Benchmark for CsMo3O9 (C2/m)

Volume: calculated: r2SCAN+U 15.58 Å³/atom; r2SCAN meta-GGA 15.52 Å³/atom; r2SCAN+rVV10 14.89 Å³/atom | lab: 15.06 Å³/atom (diffraction)